First-principles data

r²SCAN gives tetragonal LaNi2B2 (space group I4/mmm) a mass density of 6.86 g/cc, a decomposition energy ΔE_d (compound minus competing phases) of 96 meV per atom, an energy of cohesion of 5.52 eV/atom and a DOS(E_F) of 0.67 per eV per atom. AMSET (on r²SCAN's bands) gives trigonal yttrium oxyfluoride a photodiode electron mobility μ_n of 14.2 cm²/(V s) and a photodiode hole mobility μ_h of 5.0 cm²/(V s). Boltzmann equation in PET-MAD, on a structure that the potential relaxed and DFT didn't gives tetragonal Ag4SiO4 (silver orthosilicate) (space group P4_2/n) (temperature: 300) a κ_C/(κ_P + κ_C) at 300 K (phonon BTE, ML potential) of 25.39 %, a four-phonon scattering fraction for heat-carrying phonons at 300 K (BTE, MLIP) of 20.9 %, a MFP below which phonons contribute 50% of κ_lat at 300 K (ML potential, BTE) of 3.6 nm, a lattice thermal conductivity κ_a at 300 K (Boltzmann transport, ML potential) of 1.15 W/(m K), a BTE-calculated LTC along the b axis at 300 K using a machine-learning force field (MLFF) of 1.15 W/(m K) and a lattice thermal conductivity along the c axis at 300 K (BTE, MLIP) of 0.80 W/(m K). r²SCAN predicts that the (100) surface of HgBeSe2 (space group I-42d) has a surface energy per unit area of 0.46 J m-2. r²SCAN+rVV10 predicts that cubic Tl3RhF6 (space group Fm-3m) has a formation energy per atom of -1.91 eV/atom. r²SCAN+rVV10 predicts that the (100) surface of AuSe4S2Br2 (space group P-1) has a surface energy per unit area of 0.21 J m-2. r²SCAN+DMFT at 600 K with J = 1.1 eV and a fixed double counting, paramagnetic, with an assumed rate for phonons predicts that Nb6Fe7 μ phase (j: 1.1, double counting: fixed, bands: r2scan, kelvin: 600) has a paramagnetic ρ_DMFT(600 K) of 84 μΩ cm. r²SCAN predicts that Sc4TeS5 (space group C2/m) has a mass density of 3.31 g/cc, a decomposition energy ΔE_d (compound minus competing phases) of 145 meV per atom and an energy of cohesion of 5.24 eV/atom. r²SCAN+rVV10 gives orthorhombic BaIn (space group Cmcm) a shear modulus μ of 14 GPa and an elastic modulus of 34 GPa. HSE06, on the structure from r²SCAN gives LiCa2FeN2 (space group P42/mnm) a high-frequency dielectric constant of 6.30. r²SCAN gives Co2O3 (space group Pbcn) a volume per atom of 8.2 Å³/atom. r²SCAN+U with the gap of HSE06, with independent particles predicts that triclinic nickel metavanadate has an optical constant k of the film at 248 nm of 1.36 and a n_film(248 nm) of 2.80. r²SCAN with the gap of HSE06, with independent particles predicts that monoclinic InAl2P3 (space group Cc) has an optical constant k of the film at 193 nm of 2.91 and a n_film(193 nm) of 2.01. r²SCAN+rVV10 predicts that the (001) facet of tetragonal SrSc2O2 (space group I4/mmm) has a surface energy per unit area of 0.81 J m-2. the Bethe-Salpeter equation for an X-ray absorption spectrum (on r²SCAN's bands) gives orthorhombic LiAlSnS4 (space group Imma) (remark: at one of S's 2 sites) a X-ray absorption cross section at the first maximum of the sulfur K edge from the Bethe–Salpeter equation of 0.19 Mb. r²SCAN+DMFT at 600 K with a fixed double counting, paramagnetic, with an assumed rate for phonons gives hexagonal DyCo4B (space group P6/mmm) an electrical resistivity at 600 K from dynamical mean-field theory of 81 μΩ cm. r²SCAN gives tetragonal Cr5B2P (space group I4/mcm) a root mean square Fermi velocity of 2.18 10⁵ m/s, a plasma frequency ω_p along a of 2.86 eV, a Drude plasma frequency for E ∥ b of 2.86 eV and a plasma frequency ω_p along c of 2.70 eV. AMSET without the carriers' screening of phonons (r²SCAN's bands fitted to HSE06's, with spin-orbit coupling) predicts that orthorhombic BeGeN2 (space group Pna2_1) has a relative contribution of polar optical phonons to hole scattering in the pure crystal at 900 K of 97 %, a best-to-worst-axis S²σ ratio at 900 K from AMSET, at the hole concentration that maximises the best-axis S²σ of 1.3, a maximum p-type power factor along the best axis at 900 K from AMSET of 15.6 μW/(cm K²), an electrical conductivity σ computed with AMSET for 10¹⁹ cm⁻³ hole doping at 900 K of 7 S/cm and an AMSET-calculated mobility at 900 K for a hole concentration of 10¹⁹ cm⁻³ of 4 cm²/(V s). TASK gives monoclinic CaCu2SiSeS3 (space group Cm) a computed E_g^dir − E_g (TASK) of 0.22 eV. r²SCAN+rVV10 predicts that tetragonal Mg2HgZn2Se5 (space group I-4m2) has a volume per atom of 25.1 Å³/atom. r²SCAN predicts that the (100) facet of monoclinic Fe8Ga2Si (space group C2/m) has a work function Φ of 4.27 eV. r²SCAN predicts that the (11-20) facet of rhombohedral Hf3Ti2Al3 (space group R-3m) has a surface energy per unit area of 1.88 J m-2. phonons at Γ and the response to a field (r²SCAN+rVV10) gives trigonal Sr2Bi2Te5 (space group P-3m1) (temperature: 600, bands: hse06, carriers: electrons, doping: 19) an ε_s (AMSET input) of 32.1 and an effective POP energy of 15 meV. r²SCAN+rVV10 predicts that cubic GdZnGa3 (space group Pm-3m) has a shear modulus μ of 32 GPa and an elastic modulus of 84 GPa. r²SCAN predicts that orthorhombic SrHgAl (space group Imm2) has a formation energy per atom of -0.46 eV/atom. optB86b-vdW gives SrNH (space group Pnma) a net magnetic moment μ of 0.00 μ_B/atom. r²SCAN predicts that Lu3B5O12 (space group Pmna) has an energy separation to the next conduction band at the CBM of 0.31 eV, a closest approach in energy of the top valence band to the next lower band around the VBM of 0.00 eV, a m_h* along the lightest direction of 3.41 mₑ, a m_h* along the heaviest direction of 19.41 mₑ, an abs(E_v↑ − E_v↓) of 0.00 eV and a VB1–VB2 splitting at the VBM of 0.08 eV. r²SCAN gives tetragonal Y2Ti2O5S2 (YTOS) (space group I4/mmm) a mass density of 4.25 g/cc, a decomposition energy ΔE_d (compound minus competing phases) of -35 meV per atom and an energy of cohesion of 6.62 eV/atom. HSE predicts that Ba2SmSbO6 (space group Fm-3m) has a volume per atom of 15.5 Å³/atom. In experiments on it, the volume is 15.37 Å³/atom (diffraction). r²SCAN predicts that orthorhombic BaGa4O7 (space group Pnma) has a shear modulus μ of 26 GPa and an elastic modulus of 66 GPa. HSE predicts that monoclinic HfS3 (hafnium trisulfide) (space group P2_1/m) has a m*_DOS,h (HSE06) of 1.99 mₑ, a p-type Fermi surface complexity factor calculated with the HSE06 hybrid functional of 3.5, a smallest principal hole effective mass (HSE06) of 0.38 mₑ, a HSE06-calculated hole mass m_h along the highest-mass direction of 4.40 mₑ, a minimum same-k energy spacing between the topmost valence band and the next near the valence band maximum in HSE06 of 0.08 eV and an assured N_v*K* for holes (HSE06) of 3.5. r²SCAN+rVV10 predicts that the (10-11) facet of rhombohedral Ag4Sn3Se8 (space group R-3m) has a work function Φ of 4.86 eV.